formula  space group  case  experiment  method  remark  result
CuAlF5  Immm  -  -  r2SCAN  -  unit cell dimension a 3.544 Å; length of lattice vector b 6.138 Å; c lattice constant 7.292 Å; density 3.884 g/cm3; avg. NN distance r_NN 1.800 Å
Sb2SSe2  R3m  -  -  rVV10  -  average volume per atom 27.2 Å^3/atom
β-magnesium orthosilicate  -  under 10 GPa  Mg2SiO4 (Imma) at ambient pressure: volume = 9.61 Å³/atom (diffraction)  rigid-ion Morse (force field)  -  average volume per atom 9.4 Å^3/atom
lead  I4/mmm  -  Pb (Fm-3m): shear modulus = 5.59 GPa (cast), Young's modulus = 16 GPa, Poisson's ratio = 0.43 (298 K), longitudinal speed of sound = 2160 m/s (rolled), transverse speed of sound = 0.69 km/s (298 K); Pb (phase not stated): Debye temperature = 105 K (low temperature limit)  CHGNet 0.3.0 (machine-learned potential)  doubtful  VRH shear modulus G 2.59 GPa; polycrystalline Young's modulus (Hill) 7.53 GPa; ν_H 0.452; polycrystalline P-wave velocity 1.669 km/s; S-wave velocity of the polycrystalline material 0.492 km/s; θ_D from the mean sound velocity 52.52 K
TiCo3Al5  Imm2  -  -  PBEsol  -  formation enthalpy -0.27 eV atom⁻¹
Hf2Ni2Au  P4/mbm  -  -  PET-OMat-S (machine-learned potential)  -  average volume per atom 16.1 Å^3/atom
Ca5P8  C2/m  +2% (001) biaxial strain, out-of-plane dimension fixed  -  DSH  -  calculated minimum direct band gap 2.096 eV
MgTi2C  R3m  -  -  HISS  -  calculated band gap E_g 0.00 eV
Ni3Sn2In  Cmcm  -  -  PET-OMat-S (machine-learned potential)  -  VRH shear modulus G 34.28 GPa; polycrystalline Young's modulus (Hill) 92.75 GPa; ν_H 0.353; polycrystalline P-wave velocity 4.252 km/s; S-wave velocity of the polycrystalline material 2.029 km/s; θ_D from the mean sound velocity 261.4 K
Ti4ZnRh  P4/nmm  -  -  r2SCAN  -  density of states N(E) averaged over approximately E_F ± 0.4 eV 0.644 states/eV per atom
Mg3N2  P-3m1  +3% biaxial strain in the (11-20) plane  -  mBJ  -  hole effective mass m_h* harmonically averaged over directions 0.591 mₑ
TiSn2S6  R-3  -  -  rev-vdW-DF2  -  formation enthalpy -0.75 eV atom⁻¹